Computed values

α-titanium
functional: GGA-PBEsol
elastic tensor component C13: 82.93 GPa
elastic tensor component C33: 200.2 GPa
elastic tensor component C44: 41.76 GPa
Voigt-Reuss-Hill Poisson ratio ν_VRH: 0.333
aggregate compressional wave velocity VP: 6.156 km s⁻¹
transverse acoustic velocity vT in polycrystalline form: 3.083 km s⁻¹
observed: C13 = 66 GPa (single crystal), C33 = 180.7 GPa (hcp, single crystal, 298 K), C44 = 46.5 GPa (α (hcp), single crystal, 298 K), Poisson's ratio = 0.34 (>99% pure), longitudinal speed of sound = 5.99 km/s (298 K), transverse speed of sound = 3.12 km/s (at room temperature)

Al2SeS (R3m)
functional: LDA
elastic tensor component C13: 11.34 GPa
elastic tensor component C33: 35.27 GPa
elastic tensor component C44: 8.51 GPa

GeSiW (I4mm)
functional: GGA-PBE
elastic tensor component C13: 91.78 GPa
elastic tensor component C33: 414.1 GPa
elastic tensor component C44: 163.8 GPa

Ag3LiO2 (R-3m)
functional: GGA-PBE
elastic tensor component C13: 59.87 GPa
elastic tensor component C33: 85.10 GPa
elastic tensor component C44: 7.37 GPa